Calculated properties

crystal, space group, case, functional, remark, result, experiment
HfCo4Si2, P42/mnm, -, r2SCAN, -, maximum local moment m_max 1.46 Bohr magnetons; μ_0M_s 0.73 T; Fermi-level spin polarization magnitude 22 %; ferromagnetic stabilization energy relative to the lowest competing magnetic order 16 meV per magnetic atom, -
Ti3ZnGa2Al4, Cmmm, -, r2SCAN, -, calculated band gap Eg 0.00 eV, -
PtRuSiS3, P21, -, r2SCAN, -, crystallographic density Dx 7.43 g/cm³; energy relative to the most stable decomposition products 151 meV/atom; cohesion energy 4.87 eV atom⁻¹, -
KHSO4, P212121, -, r2SCAN, -, crystallographic density Dx 2.19 g/cm³; cohesion energy 4.15 eV atom⁻¹, "KHSO4 (mercallite, Pbca): density 2.3 g/cm³"
Sr2N3, Cc, no spin, r2SCAN, -, mean atomic volume 17.3 Å³/atom, -
MnF2, Fm-3m, -, HSE06+D3, -, formation enthalpy -2.92 eV atom⁻¹, MnF2 (P42/mnm): formation enthalpy -794.96 kJ/mol (298 K)
KLuTa2O7, I-4m2, -, HSE06, -, formation enthalpy -3.03 eV atom⁻¹, -
Tm5CuHg2, I4/mcm, -, r2SCAN, 4f moments left out, maximum local moment m_max 0.09 Bohr magnetons; μ_0M_s 0.08 T; Fermi-level spin polarization magnitude 11 %; ferromagnetic stabilization energy relative to the lowest competing magnetic order 5 meV per magnetic atom, -
Y8P3I8, R-3m, -, r2SCAN+rVV10, -, crystallographic density Dx 5.01 g/cm³; energy relative to the most stable decomposition products 26 meV/atom; cohesion energy 4.61 eV atom⁻¹; density of states at the Fermi level 0.28 per eV per atom, -
K3AlZrBr10, P1, -, HSE06, -, calculated Eg^dir 3.85 eV, -
antifluorite Rb2O, -, -, r2SCAN with spin-orbit coupling, -, bandgap computed using r2SCAN with SOC 1.90 eV, -
PrMgCo4, F-43m, -, r2SCAN, 4f moments left out, magnetic moment per atom 0.93 Bohr magnetons per atom, -
PtSbP, P213, -, PBE, -, mean atomic volume 19.4 Å³/atom, -
Ni(CN)2, Cmcm, -, r2SCAN+rVV10, -, mean atomic volume 14.4 Å³/atom, -
Zr2Cu3Be14, R-3m, -, r2SCAN, -, mean atomic volume 10.1 Å³/atom, -
NiRuO2(OH)2, Fdd2, -, r2SCAN+U, -, formation enthalpy -1.20 eV atom⁻¹, -
YWO4Br, C2/m, -, r2SCAN, -, formation enthalpy -2.74 eV atom⁻¹, -
VBe2, Fd-3m, -, r2SCAN, -, shear modulus 152 GPa; elastic modulus 349 GPa, -
Sr2BeN2, R-3m, -, r2SCAN, -, crystallographic density Dx 3.47 g/cm³; energy relative to the most stable decomposition products 32 meV/atom; cohesion energy 4.35 eV atom⁻¹, -
MgB2C2, Pnnm, -, "r2SCAN, on the structure from HSE06", -, high-frequency dielectric constant calculated with r2SCAN 7.70, -
Cs2PtTe3, C2/m, -, optB86b-vdW, -, mean atomic volume 37.1 Å³/atom, -
Fe3Al3O8, R-3m, -, PBE, -, formation enthalpy -2.05 eV atom⁻¹, -
LaBiO2Te, Cmcm, -, PBE, -, crystallographic density Dx 7.77 g/cm³; energy relative to the most stable decomposition products 70 meV/atom; cohesion energy 5.01 eV atom⁻¹, -
LiLa2FeO6, R-3, -, r2SCAN, -, crystallographic density Dx 6.46 g/cm³; energy relative to the most stable decomposition products -91 meV/atom; cohesion energy 5.89 eV atom⁻¹, -
CsNa2Sb, Fm-3m, -, diffusion Monte Carlo on cohesion (with LDA's fixed nodes), -, diffusion Monte Carlo cohesive energy 1.87 eV atom⁻¹, -
Mg2AlSi2N5, Cc, -, r2SCAN, -, magnetic moment per atom 0.00 Bohr magnetons per atom, -
Ba2PBr, P63/mmc, -, r2SCAN+rVV10, -, crystallographic density Dx 4.32 g/cm³; energy relative to the most stable decomposition products 15 meV/atom; cohesion energy 4.21 eV atom⁻¹, "Ba2PBr (anti-α-NaFeO2 type, R-3m): density 4.33 g/cm³"
BaAlF5, Cmcm, -, "a learned potential, which relaxed it where DFT didn't", -, "volume of the structure optimised with an ML potential alone 15.85 Å³/atom; formation energy (MLIP relaxation, no DFT) -4.069 eV atom⁻¹; energy above hull after MLIP-only relaxation 38 meV/atom", -
TaVRu2, Fm-3m, -, r2SCAN, -, mean atomic volume 14.8 Å³/atom, -
Ca2Mn3O8, R-3m, -, r2SCAN, -, mean atomic volume 11.6 Å³/atom, Ca2Mn3O8 (C2/m): volume 11.53 Å³/atom (diffraction)
Fe7Pt, Im-3m, transition: Curie, "r2SCAN linear response, Monte Carlo", -, Curie temperature from linear response 1796 K, -
BaCu3O4, Cmmm, -, r2SCAN, -, mean atomic volume 14.9 Å³/atom, volume 14.80 Å³/atom (diffraction)